monoclinic Ni2Mn (P21/m), [100] axis strained uniaxially by +1.5%
functional: SevenNet-0 (machine-learned potential)
volume: 11.4 Å³/atom

tetragonal Cu2VGe (I4/mmm)
functional: SevenNet-0 (machine-learned potential)
volume: 13.2 Å³/atom

monoclinic Fe2K6O5 (Cm)
functional: r2SCAN meta-GGA
theoretical band gap: 1.98 eV

tetragonal MgK2H4 (I4/mmm)
functional: DFT (PBEsol)
B0: 25 GPa

trigonal Sn2HfS6 (P-31m)
functional: PBE0
theoretical band gap: 2.26 eV

tetragonal NbCo2Ge2 (I4/mmm)
functional: rev-vdW-DF2
D(E) averaged from about 0.2 eV below to about 0.2 eV above EF: 0.635 states/eV per atom

orthorhombic MoNb2O8 (Cmm2)
functional: SCAN
theoretical lowest direct bandgap: 2.151 eV

orthorhombic Ir4Hf3Si4 (Immm)
functional: SevenNet-l3i5 (machine-learned potential)
B0: 230 GPa

tetragonal OsBa2P2 (I4/mmm), at p = 1 GPa
functional: PET-OMat-S (machine-learned potential)
volume: 31.0 Å³/atom

Zr8Ir5RhPd2 (Cm)
functional: HSE06 hybrid DFT
remark: doubtful: it includes the strain energy of another functional's geometry
heat of formation: -0.99 eV atom⁻¹

Sb3InTe6 (R3m)
functional: r²SCAN+D3(BJ)
D(E) averaged from about 0.4 eV below to about 0.4 eV above EF: 0.125 states/eV per atom

orthorhombic RuTi (Imma)
functional: BEEF-vdW
remark: doubtful: it includes the strain energy of another functional's geometry
heat of formation: -0.52 eV atom⁻¹
observed: RuTi (Pm-3m): formation enthalpy -154 kJ/mol, or -0.7981 eV/atom (calorimetry)

monoclinic Co2PtTiSi4 (Pm)
functional: LAK
D(E) averaged from about 0.2 eV below to about 0.2 eV above EF: 0.482 states/eV per atom

hexagonal Fe2SrO6 (P63/mcm)
functional: PBEsol+U
remark: not the ground state
net spin moment: 0.67 μB per atom

tetragonal SnNi3 (I4/mmm)
functional: DFT-LDA
D(E) averaged from about 0.2 eV below to about 0.2 eV above EF: 0.623 states/eV per atom
average band velocity magnitude at EF: 4.074 10⁵ m/s

Cd2Hg2SeTe3 (R-3m)
functional: BEEF-vdW
remark: doubtful
D(E) averaged from about 0.2 eV below to about 0.2 eV above EF: 0.564 states/eV per atom

hexagonal AlSH (P-6m2)
functional: r2SCAN meta-GGA
volume: 11.0 Å³/atom

monoclinic Mn2NbTe6 (C2/m), (010) biaxial strain, ε∥ = +1.6%, ε⊥ = 0
functional: rVV10
average distance from each atom to its closest neighbor: 2.694 Å
smallest first-neighbour distance of manganese: 2.661 Å
first-shell Mn bond distance (max.): 2.755 Å

D024 Pt3Ti, +2% isotropic strain within the (0001) plane
functional: PET-OMAD-S (machine-learned potential)
volume: 15.2 Å³/atom
observed: unstrained Pt3Ti (P-3m1): volume 14.61 Å³/atom (diffraction)

orthorhombic PtZrSi (Pnma), [100] axis strained uniaxially by +1.2%
functional: r2SCAN meta-GGA
a-axis lattice constant: 6.711 Å
lattice parameter b: 3.895 Å
lattice parameter c: 7.546 Å
crystal density: 10.59 g/cm^3
average distance from each atom to its closest neighbor: 2.575 Å
smallest first-neighbour distance of platinum: 2.476 Å
observed: PtZrSi (Pnma): a = 6.597, b = 3.902, c = 7.54 Å (powder XRD, on the paper's own axes)

Pb2CdBr6 (P-31m)
functional: HSE06+BSE
refractive index at λ = 589 nm from the Bethe–Salpeter equation: 2.486

orthorhombic CdZn4Hf6Si (Cmmm)
functional: DFT (PBEsol)
B0: 120 GPa

hexagonal HfV4SiN2 (P-6m2)
functional: DFT-LDA
volume: 11.7 Å³/atom

tetragonal RhIr3La2Ge4 (P-4m2), at p = 10 GPa
functional: r2SCAN meta-GGA
volume: 17.7 Å³/atom